Computed values

At the r²SCAN+U level, CuAs2O6 (C2/m) shows a density of 5.76 g cm⁻³ and an energy relative to competing phases of -16 meV atom⁻¹.
At the Boltzmann equation in the hybrid HSE06, with Ge's mass set to 118.7 level, Ag2ZnGeTe4 (I-4) (temperature: 300, mass of: Ge, mass: 118.7) shows a κ_C/(κ_P + κ_C) at T = 300 K (phonon BTE, HSE06, mass substitution on one element) of 4.85 %, a four-phonon scattering fraction for heat-carrying phonons at 300 K (BTE, HSE06, one element's mass changed) of 21.5 %, a κ_L-weighted median phonon MFP at 300 K (HSE06 BTE, one element's atomic mass modified) of 87.0 nm, a κ_lat(300 K) along the a axis from the BTE with HSE06 force constants and mass substitution on one element of 1.63 W/mK, a HSE06 phonon thermal conductivity in the b direction at 300 K from Boltzmann transport theory with one element's mass artificially altered of 1.63 W/mK and a c-axis κ_L at 300 K (HSE06, phonon BTE, one element's mass modified) of 1.62 W/mK.
According to G₀W₀@r²SCAN, Zr3AlC (Pm-3m) has an excited-electron lifetime at 2 eV from one-shot GW of 4.3 fs, a λ_IMFP of electrons at an energy of 2 eV (G0W0) of 1.6 nm, a λ_IMFP of electrons at an energy of 5 eV (G0W0) of 0.4 nm, a quasihole lifetime at 2 eV from one-shot GW of 8.3 fs and a G0W0 hole inelastic mean free path at 2 eV of 1.9 nm.
At the r2SCAN meta-GGA level, Sc5Al3 (201) (C2/m) shows a γ_surf of 1.42 J m-2.
According to HSE06 hybrid DFT, Ba2Sn3O8 (C2/m) has a calculated E_gap of 3.91 eV.
At the r2SCAN meta-GGA level, Y2NiMnO6 (P21/c) shows a net magnetic moment μ of 0.50 μB/atom. When it is measured, the saturation moment per atom is 0.497 μB (polycrystal, 5 K, magnetization up to 5 T).
According to Boltzmann equation in r²SCAN+U, with As's mass set to 52, Cu5O2(AsO4)2 (P-1) (temperature: 300, mass of: As, mass: 52.0) has an average phonon linewidth-to-frequency ratio at 300 K from the r2SCAN+U Boltzmann transport equation with the mass of one element modified of 3.98 %, a relative coherence contribution to the lattice thermal conductivity at 300 K (BTE, r2SCAN+U, mass of one element modified) of 17.20 %, a proportion of heat-carrying phonon scattering caused by 4-phonon interactions at 300 K (Peierls-Boltzmann equation, r2SCAN with a Hubbard U correction, one element assigned a different mass) of 21.1 % and a phonon mean free path at 50% cumulative lattice thermal conductivity at 300 K (BTE, r2SCAN+U, one element's mass changed) of 30.4 nm.
According to r²SCAN+rVV10, SrCdBi2 (112) (I4/mmm) has a WF of 3.96 eV.
At the r2SCAN meta-GGA level, Ge2TeSe (R-3m) shows a mean atomic volume of 24.4 Å^3/atom.
At the Boltzmann equation in r²SCAN level, Gd3CuO6 (P-1) (temperature: 300) shows a mean relative phonon linewidth at 300 K (BTE, r2SCAN) of 2.71 % and a r2SCAN BTE coherent share of κ_lat at 300 K of 13.96 %.
According to Boltzmann equation in r²SCAN, Cu2HgGeSeS3 (Cm) has a r2SCAN BTE coherent share of κ_lat at 300 K of 6.85 %, a ratio of the largest to the smallest principal lattice thermal conductivity at 300 K calculated with r2SCAN of 1.77, a lowest directional κ_L at 300 K (r2SCAN) of 1.06 W/mK, a mean phonon Γ/ω (r2SCAN, 300 K) of 3.7 % and an average κ_L at 300 K (BTE, r2SCAN) of 1.54 W/mK.
At the r2SCAN meta-GGA level, rock-salt scandium arsenide shows a density of 4.84 g cm⁻³, an energy relative to competing phases of -409 meV atom⁻¹ and a DOS at the Fermi level of 0.11 per eV per atom.
At the r2SCAN meta-GGA level, Ca3Ge2P4 (P21/c) shows a heat of formation of -0.94 eV atom⁻¹.
At the r2SCAN meta-GGA level, zinc-blende manganese telluride shows a highest magnetic moment on any atom of 4.36 Bohr magnetons, a magnetic polarization J of 0.00 T and an E(lowest non-FM order) − E(FM) of -100 meV per magnetic atom. When MnTe (NiAs type, P63/mmc) is measured, the ordered moment is 5 μB (for Mn).
At the r2SCAN meta-GGA level, CuCo4InSe8 (F-43m) shows a shear elastic modulus of 44 GPa and a Young modulus of 113 GPa.
According to G0W0 with spin-orbit coupling, BaGa2As2O7 (R32) has a calculated E_gap of 6.73 eV.
According to r2SCAN meta-GGA, La3MnFeS7 (P63) has a MFP below which phonons contribute 50% of κ_lat at 300 K (r²SCAN, BTE) of 46.2 nm and a 4-phonon to total scattering rate ratio for heat-carrying modes (phonon BTE, r2SCAN, 300 K) of 6.1 %.
At the r²SCAN+rVV10 level, a (301) slab of thallium gallium telluride (TlGaTe2) (I4/mcm) shows a γ_surf of 0.38 J m-2.
At the HSE06, on the structure from r²SCAN+U, of the electrons alone, at long wavelengths level, Li4Mn3Fe3Sb2O16 (P1) shows a birefringence δ of 0.104 and a refractive index of 2.084.
At the a thermal average over PBEsol's bands (fitted to HSE06's) level, chalcopyrite MgSnAs2 shows an n-type conductivity effective mass from HSE06 bands of 0.102 m_e.
According to HSE06+D3, Sr3La(CN2)2F5 (Cm) has a calculated E_gap of 5.53 eV.
According to HSE06 hybrid DFT, La3YSc4O12 (Pm) has a calculated minimum direct band gap of 5.96 eV, a calculated band gap in the presence of spin-orbit coupling of 5.93 eV, a density of 5.60 g cm⁻³ and an energy relative to competing phases of 16 meV atom⁻¹.
At the r²SCAN, with a core hole level, wolframite-type scandium niobate shows a site-averaged oxygen 1s XPS binding energy calculated with a core hole of 527.62 eV and a span of 1s XPS binding energies over all oxygen sites of 0.14 eV.
At the r2SCAN meta-GGA level, a (001) slab of molybdenum monoboride (MoB) (I41/amd) shows a WF of 4.59 eV.